Computed values

GGA-PBEsol predicts that Al2GeSiO7 [Cm, No. 8] (-1.5% biaxial strain in the (001) plane) has a volume per atom of 10.3 Å3/atom.

r²SCAN gives TaWGe2 [P4/mmm] a volume per atom of 17.3 Å3/atom.

GGA-PBE predicts that SnGeSi2O8 [P2/m] (-1.2% biaxial strain in the (001) plane) has a maximum first-shell bond length around germanium of 1.948 Å and an ε_zz (z normal to the (001) plane) of 1.277 %.

PET-OMat-S (machine-learned potential) predicts that tetragonal strontium titanate (-2.4% biaxial strain in the (001) plane) has a volume per atom of 11.9 Å3/atom. As measured, unstrained SrTiO3 (I4/mcm) has a volume of 11.84 Å³/atom (diffraction).